Computed values

PBE+U gives La3CoO6 [Cmc21] a mean atomic volume of 16 Å³/atom.
In the lab, AgBr (Fm-3m) at ambient pressure shows a volume of 24.07 Å³/atom (diffraction). PBEsol+D3 predicts that rock-salt AgBr [Fm-3m] (at 2 GPa) has a mean atomic volume of 22 Å³/atom.
CHGNet 0.3.0 (machine-learned potential) predicts that rhombohedral MnCoS<sub>2</sub> [R-3m] (-1% uniaxial strain along [0001]) has a mean atomic volume of 14 Å³/atom.
PET-OMat-S (machine-learned potential) gives rhombohedral Nb<sub>2</sub>CSi [R-3m] a mean atomic volume of 14 Å³/atom.
PBEsol gives trigonal InAlSb<sub>2</sub> [P3m1] (+1% uniaxial strain along [11-20]) a mean atomic volume of 32 Å³/atom.
PBEsol predicts that tetragonal PbSnO<sub>2</sub>Se [I4mm] has a mean atomic volume of 17 Å³/atom.
PBEsol predicts that rhombohedral VNbCN [R3m] has a mean atomic volume of 10 Å³/atom.
GFN1-xTB (tight binding) gives SiGe [P3m1] a mean atomic volume of 23 Å³/atom.
SevenNet-l3i5+D3(BJ) (machine-learned potential) gives In2PAs [P-4m2] (+1% uniaxial strain along [001]) a mean atomic volume of 27 Å³/atom.
PBEsol gives Ge7C [P3m1] a mean atomic volume of 20 Å³/atom.
MACE-MPA-0 (machine-learned potential) predicts that BaSrZr2O6 [Pmm2] (+3% uniaxial strain along [001]) has a mean atomic volume of 15 Å³/atom.
LDA gives cubic MgAg<sub>2</sub>Sc [Fm-3m] a mean atomic volume of 18 Å³/atom.